First-principles data

With Stillinger-Weber (force field), we obtain for zinc-blende CdTe in F-43m (-1% biaxial strain in the (001) plane) a cell volume per atom of 33.6 A^3/atom. As measured, unstrained CdTe (F-43m) has a volume of 34.01 Å³/atom (diffraction).

With RPBE, we obtain for hexagonal ZnTe in P6₃mc a cell volume per atom of 30.5 A^3/atom. In experiments on it, the volume is 27.59 Å³/atom (diffraction).

Calculations on SnGe2SiO8 in Cmm2 with PET-OMat-S (machine-learned potential) yield a cell volume per atom of 10.0 A^3/atom.

With PET-MAD-S 1.6 (machine-learned potential), we obtain for Sb₂S₂Te in I4/mmm a cell volume per atom of 25.6 A^3/atom.

Calculations on CdPbSSe in Pmm2 with LDA yield a cell volume per atom of 30.3 A^3/atom.

Calculations on full-Heusler Co₂CrGa with PBEsol yield a cell volume per atom of 11.2 A^3/atom. As measured, it has a volume of 12.23 Å³/atom (diffraction).

Calculations on AuBiPF in P3m1 with PBE+D3(BJ) yield a cell volume per atom of 22.7 A^3/atom.

Calculations on ordered Sc₀.₈In₀.₂N in C2/m (ε_[100] = +1%, uniaxial) with PBE yield a cell volume per atom of 11.9 A^3/atom.

With PET-MAD-S 1.6 (machine-learned potential), we obtain for BaPbZnO₃ in Imm2 (P = 2.5 GPa) a cell volume per atom of 16.1 A^3/atom.

Calculations on Cd₃PdN in Pm3̄m with SevenNet-l3i5 (machine-learned potential) yield a cell volume per atom of 17.5 A^3/atom.

With PBEsol, we obtain for MnZnO₂ in P3m1 (ferromagnetic configuration) a cell volume per atom of 12.5 A^3/atom.

With PET-MAD-S 1.6 (machine-learned potential), we obtain for ZrScInC in P6̄m2 a cell volume per atom of 18.5 A^3/atom.

With SevenNet-l3i5 (machine-learned potential), we obtain for Hf3Nb4C3N4 in Cm (+1% uniaxial strain along [010]) a cell volume per atom of 11.7 A^3/atom.

Calculations on SnGe₂O₆ in C222 with PBE yield a cell volume per atom of 18.8 A^3/atom.

With SevenNet-0 (machine-learned potential), we obtain for Nb₂Se₅ in P2/m a cell volume per atom of 30.0 A^3/atom.

Calculations on ordered Ge₀.₅Si₀.₅C in P3m1 with r2SCAN yield a cell volume per atom of 11.6 A^3/atom.

Calculations on RuTiSi4 in R-3m with PBE yield a cell volume per atom of 15.7 A^3/atom.

With PBE, we obtain for Ta2NbVO10 in Pm (+1% uniaxial strain along [100]) a cell volume per atom of 13.9 A^3/atom.

Calculations on Ti₂NbRu₄Al in R3̄m (+1.6% (112̄0) biaxial strain) with PBE yield a cell volume per atom of 15.0 A^3/atom.

With PET-MAD-S 1.6 (machine-learned potential), we obtain for TiNb₄C₂N₃ in R3m a cell volume per atom of 10.9 A^3/atom.

Calculations on CaZnO₂ in P3m1 with PET-MAD-S 1.6 (machine-learned potential) yield a cell volume per atom of 14.5 A^3/atom.

With PET-OMAD-S (machine-learned potential), we obtain for Ti₃SiO₈ in C2/m a cell volume per atom of 9.7 A^3/atom.

Calculations on Sn₂GeSi₃N₈ in Pm (-0.5% (001) biaxial strain) with PBEsol yield a cell volume per atom of 12.5 A^3/atom.

With PBEsol, we obtain for ordered TaAs₁.₅P₀.₅ in Cm (ε_[001] = +1%, uniaxial) a cell volume per atom of 17.3 A^3/atom.